compound & symmetry & case & functional & result & observed \\
\hline
orthorhombic lead hafnate & Pbam & - & SCAN & computed lowest direct bandgap 3.05 eV & band gap = 3.4 eV (perovskite, optical measurement) \\
spinel zinc cobaltite & - & - & vdW-DF2 & a-axis lattice constant 8.325 Å & a = 8.047 Å (spinel) \\
rhombohedral bismuth & R$\bar{3}$m & - & rev-vdW-DF2 & longitudinal sound velocity 2.39 km/s; transverse sound velocity 1.28 km/s; Debye temperature θ$_{D}$ 124 K & longitudinal speed of sound = 2200 m/s (polycrystal), transverse speed of sound = 1.1 km/s (polycrystal, 293 K), Debye temperature = 119 K (low-temperature value) \\
TlBiS2 & R-3m & - & r2SCANh & cell volume per atom 27.2 A^3/atom & volume = 26.59 Å³/atom (295 K, diffraction) \\
gurimite (barium orthovanadate) & - & - & RPBE & computed lowest direct bandgap 3.82 eV & optical gap = 4.0 eV (rhombohedral, fundamental absorption boundary, optical absorption) \\
Rb$_{3}$Sb$_{2}$Br$_{9}$ & P$\bar{3}$m1 & at the r2SCAN+rVV10 geometry & G₀W₀@HSE06 & computed lowest direct bandgap 3.31 eV & optical gap = 2.48 eV (at an unstated temperature) \\
neodymium gallate & Pnma & - & HSE06+D3 & maximum phonon frequency at Γ with the non-analytical term correction 730 cm^-1 & - \\
rock-salt manganese(II) oxide & Fm$\bar{3}$m & - & optB86b-vdW & cell volume per atom 10.6 A^3/atom & volume = 10.97 Å³/atom (diffraction) \\
Tl$_{4}$Nb$_{2}$S$_{11}$ & P$\bar{1}$ & - & r2SCAN0 & cell volume per atom 26.9 A^3/atom & volume = 25.44 Å³/atom (diffraction) \\
RhGe & Pnma & - & revTPSS & formation energy from the elements -0.60 eV atom⁻¹ & formation enthalpy = -113.8 kJ/mol (direct synthesis calorimetry) \\
Mn3B4 & Immm & - & optB86b-vdW & formation energy from the elements -0.42 eV atom⁻¹ & formation enthalpy = -0.35 eV/atom (orthorhombic, 298 K) \\
K2EuSiSe5 & P21/c & - & r2SCAN & cohesive energy 3.63 eV atom⁻¹ & - \\